First-principles data

We ran r2SCAN on TiEuKO4 (space group P4/nmm, No. 129) and found that its volume is 13.6 Å3/atom.
We ran r2SCAN on Re3Ba5O15Cl (space group P6_3cm, No. 185) and found that its volume is 16.9 Å3/atom.
We ran r²SCAN+rVV10 on TaRbN2Br6 (space group I-4m2, No. 119) and found that its volume is 29.2 Å3/atom.
When ordered MnCr2Te3.5S0.5 (space group R3m, No. 160) is calculated with r2SCAN, the volume is 26.1 Å3/atom.
We ran HSE06 on Ba2H3I (space group P-3m1, No. 164) and found that its volume is 23.7 Å3/atom.
We ran r²SCAN+rVV10 on PdMgTe (space group F-43m, No. 216) and found that its volume is 21.2 Å3/atom.
We ran r2SCAN on EuCa2B6 (space group P6/mmm, No. 191) and found that its volume is 12.4 Å3/atom.
In experiments on NaKSO4 (P3m1), the volume is 13.96 Å³/atom (diffraction). When NaKSO4 (space group I-4, No. 82) is calculated with HSE06, the volume is 16.6 Å3/atom.
In experiments on K2NaMoF6 (Fm-3m), the volume is 15.36 Å³/atom (diffraction). We ran r2SCAN on K2NaMoF6 (space group Fm-3m) and found that its volume is 15.3 Å3/atom.
We ran r2SCAN on Ni2Yb3Si2 (space group R-3m, No. 166) and found that its volume is 21.6 Å3/atom.
Experiment gives V2HgO6 (Pbca) a volume of 11.69 Å³/atom (293 K, diffraction). When V2HgO6 (space group C2, No. 5) is calculated with r2SCAN, the volume is 22.4 Å3/atom.
We ran r2SCAN on InCo2Zr2 (space group P4/mbm, No. 127) and found that its volume is 17.4 Å3/atom.
Measurements on CuAgO2 (R-3m) find a volume of 12.39 Å³/atom (diffraction). We ran HSE06 on CuAgO2 (space group C2/m, No. 12) and found that its volume is 13.2 Å3/atom.
When SnNa2Cl4 (space group Imma, No. 74) is calculated with r2SCAN, the volume is 28.6 Å3/atom.
When SnKI3 (space group R-3, No. 148) is calculated with r2SCAN, the volume is 47.3 Å3/atom.
When FeAl3O6 (space group R3) is calculated with r2SCAN, the volume is 8.9 Å3/atom.
We ran PBE on NaLiBeCl4 (space group Ama2) and found that its volume is 22.6 Å3/atom.
We ran r2SCAN on IrBeCa2O6 (space group Pc, No. 7) and found that its volume is 11.5 Å3/atom.
When RbOH (space group Cmc2_1, No. 36) is calculated with r²SCAN+rVV10, the volume is 15.2 Å3/atom.
In experiments on ZrO2 (P21/c), the volume is 11.88 Å³/atom (diffraction). When cotunnite-type ZrO2 (space group Pnma) is calculated with PBE, the volume is 10.3 Å3/atom.
We ran r2SCAN on TiOs2Si (space group Fm-3m, No. 225) and found that its volume is 13.5 Å3/atom.
Experimentally, UGeS (P4/nmm) has a volume of 20.11 Å³/atom (diffraction). When UGeS (space group P4/nmm, No. 129) is calculated with r2SCAN, the volume is 21.1 Å3/atom.
When NbYC2 (space group Pnma, No. 62) (spin polarization neglected) is calculated with r2SCAN, the volume is 14.0 Å3/atom.
Measurements on CuBr (F-43m) find a volume of 23.09 Å³/atom (diffraction). We ran r²SCAN+D4 on CuBr (space group P-43n) and found that its volume is 20.5 Å3/atom.